- NaGaS₂ in I4̄2d: r2SCAN atomic volume 22.7 A^3/atom
- Rh₂NbAl in P4/mmm, (103) surface: r2SCAN workfunction 4.55 eV
- SrZr(BO₃)₂ in R3̄: r2SCAN bulk modulus B_0 110 GPa
- ordered Hf₀.₈₇₅Zr₀.₁₂₅C in Fm3̄m: r2SCAN bulk modulus B_0 244 GPa
- TaF in P1̄: r2SCAN magnetic moment 0.00 μB/atom
- CrB2 in R-3m: r2SCAN largest local moment 1.83 Bohr magnetons, magnetisation μ_0M 0.00 T, absolute value of the spin polarization at E_F 0.00 %, min(E_non-FM) − E_FM -36 meV per magnetic atom; vs experiment: CrB2 (hexagonal C32 (AlB2-type), P6/mmm): ordered moment 0.5 μB (single crystal, for Cr, neutron scattering)
- Mn2AlGe in I4/mmm: r2SCAN atomic volume 13.8 A^3/atom
- Cu₂SiO₃ in P1: r2SCAN crystallographic density D_x 4.48 g/cm^3, formation energy with respect to competing phases 43 meV atom⁻¹, cohesive energy per atom 5.22 eV per atom
- Nb₄Co₂N in Fd3̄m: r2SCAN bulk modulus B_0 231 GPa
- TaRhCu in Cmcm: r2SCAN bulk modulus B_0 222 GPa
- Ru2WO7 in P-1: r2SCAN+rVV10 magnetic moment 0.20 μB/atom
- YFe₂Ge₂ in I4/mmm, double counting: fixed, bands: r2scan, kelvin: 600: r2SCAN+DMFT at 600 K with a fixed double counting, paramagnetic DMFT bandgap E_g in the PM phase 0.0 eV, largest long-lived local moment along one axis in paramagnetic DMFT 0.66 Bohr magnetons, largest equal-time local moment along one axis in DMFT 1.85 Bohr magnetons; vs experiment: YFe2Ge2 (ThCr2Si2 type, I4/mmm): band gap 0 eV (a metal, no gap)